Calculated properties

DFT-PBE gives KVH$_3$ [Pm$\bar{3}$m] a mean atomic volume of 11.7 Å^3/atom.

Experiment gives unstrained SrSnO3 (Pnma) a volume of 13.07 Å³/atom (diffraction). PBE+D3 gives SrSnO$_3$ [R$\bar{3}$] (-2% [0001] uniaxial strain) a mean atomic volume of 15.1 Å^3/atom.

In the lab, unstrained PbTiO3 (P4mm) shows a volume of 12.67 Å³/atom (158 K, diffraction). revPBE predicts that tetragonal PbTiO$_3$ [P4mm] (+2.4% equibiaxial strain in (100)) has a mean atomic volume of 14.8 Å^3/atom.

Experimentally, CaCd2Sb2 (P-3m1) has a volume of 28.44 Å³/atom (diffraction). PBE+D3 predicts that CaCd$_2$Sb$_2$ [P$\bar{3}$m1] has a mean atomic volume of 28.5 Å^3/atom.

In the lab, Li2WO4 (C2/c) shows a volume of 10.36 Å³/atom (diffraction). DFT-PBEsol gives Li$_2$WO$_4$ [Fd$\bar{3}$m] a mean atomic volume of 10.7 Å^3/atom.

In the lab, Ca2GeO4 (Pnma) shows a volume of 14.46 Å³/atom (295 K, diffraction). DFT-PBEsol gives Ca$_2$GeO$_4$ [P$\bar{3}$m1] a mean atomic volume of 13.7 Å^3/atom.

PET-OMat-S (machine-learned potential) predicts that MnRu2Ge [Fm-3m] (remark: not the ground state) has a mean atomic volume of 13.5 Å^3/atom.

EAM (force field) gives Fe$_2$Mo [P6$_3$/mmc] (+1% equibiaxial strain in (10$\bar{1}$0)) a mean atomic volume of 13.3 Å^3/atom.

PBE+D3(BJ) gives Bi1 Nb1 Te4 [P21/m] a mean atomic volume of 28.2 Å^3/atom.

DFT-PBEsol predicts that W$_5$MoN$_6$ [Imm2] (+1.5% equibiaxial strain in (001)) has a mean atomic volume of 10.3 Å^3/atom.

SevenNet-l3i5 (machine-learned potential) predicts that Sr2TiRuO6 [P4/mmm] has a mean atomic volume of 12.4 Å^3/atom.

DFT-PBE gives SiGe [I-4m2] a mean atomic volume of 17.2 Å^3/atom.

Experiment gives Na3SbS4 (P-421c) a volume of 23.39 Å³/atom (diffraction). DFT-PBEsol gives Na3SbS4 [I-43m] a mean atomic volume of 22.5 Å^3/atom.

SevenNet-0 (machine-learned potential) gives LaBiAl$_2$O$_6$ [P4/mmm] a mean atomic volume of 10.9 Å^3/atom.

PET-OMat-S (machine-learned potential) predicts that AgCuO [Cmcm] (+3% equibiaxial strain in (100)) has a mean atomic volume of 14.6 Å^3/atom.

PW91 gives Y2GeTiO6 [R32] a mean atomic volume of 14.6 Å^3/atom.

PBE+D3 predicts that CaPbSn$_2$O$_6$ [I$\bar{4}$2m] has a mean atomic volume of 13.6 Å^3/atom.

Experiment gives unstrained V2O3 (R-3c) a volume of 9.88 Å³/atom (diffraction). DFT-PBE gives karelianite (V$_2$O$_3$) (+2% [1$\bar{1}$00] uniaxial strain) a mean atomic volume of 9.9 Å^3/atom.

Measurements on NiCr2O4 (Fd-3m) find a volume of 10.24 Å³/atom (302 K, diffraction). DFT-PBEsol predicts that spinel NiCr$_2$O$_4$ [Fd$\bar{3}$m] has a mean atomic volume of 9.9 Å^3/atom.

As measured, La2O2Te (I4/mmm) has a volume of 22.13 Å³/atom (diffraction). DFT-PBE predicts that La$_2$O$_2$Te [I4/mmm] has a mean atomic volume of 22.6 Å^3/atom.

Experiment gives WO3 (P4/nmm) a volume of 13.83 Å³/atom (diffraction). PET-MAD-S 1.6 (machine-learned potential) predicts that tetragonal WO$_3$ [P4/nmm] has a mean atomic volume of 13.9 Å^3/atom.

As measured, unstrained Mo (Im-3m) has a volume of 15.57 Å³/atom (diffraction). DFT-PBE gives Mo (+0.75% equibiaxial strain in (001)) a mean atomic volume of 15.9 Å^3/atom.

DFT (LDA) predicts that GeSc2Te4 [I-4m2] has a mean atomic volume of 27.4 Å^3/atom.

DFT-r2SCAN gives hexagonal Na$_3$Bi [P6$_3$/mmc] a mean atomic volume of 29.5 Å^3/atom.

Experiment gives SiP2 (Pa-3) a volume of 15.28 Å³/atom (diffraction). PBE+D3(BJ) gives orthorhombic SiP$_2$ [Pbam] a mean atomic volume of 18.8 Å^3/atom.

rSCAN gives TiOSe [F$\bar{4}$3m] a mean atomic volume of 15.4 Å^3/atom.

PET-MAD-S 1.6 (machine-learned potential) gives MgCdSnGeO$_6$ [R3] a mean atomic volume of 10.9 Å^3/atom.

PET-MAD-S 1.6+D3(BJ) (machine-learned potential) gives CdZnF$_4$ [Cmmm] (under 6 GPa pressure) a mean atomic volume of 12.6 Å^3/atom.

DFT-PBEsol predicts that CuAl$_3$ [P$\bar{6}$m2] has a mean atomic volume of 14.8 Å^3/atom.

PET-OMAD-S (machine-learned potential) gives In$_2$Ga$_2$N$_3$As [Pm] (+1.5% [100] uniaxial strain) a mean atomic volume of 16.0 Å^3/atom.

DFT (LDA) predicts that Sc$_2$Ge$_2$Te$_5$ [P$\bar{3}$m1] has a mean atomic volume of 26.8 Å^3/atom.

Measurements on Ge (Fd-3m) find a volume of 22.63 Å³/atom (diffraction). DFT (LDA) gives Ge a mean atomic volume of 21.9 Å^3/atom.